First-principles data

Within GW (G0W0 from PBE), hexagonal GaP (-1.6% uniaxial strain along [0001]) is found to have a computed minimum direct energy gap of 1.875 eV. When GaP (P63mc) is measured, the band gap is 2.19 eV (nanostructure, film, 10 K, photoluminescence excitation).
Li₃Bi [#194] was studied in HSE06@PBE, where its computed minimum direct energy gap equals 1.512 eV.
Within rev-vdW-DF2, ordered MoS₀.₂₅Se₁.₇₅ [#156] (+2% biaxial strain in the (0001) plane) is found to have a computed minimum direct energy gap of 0.768 eV.
Within PBEsol, ScGaO3 [R3c] (+2% biaxial strain in the (0001) plane) is found to have a computed minimum direct energy gap of 3.389 eV.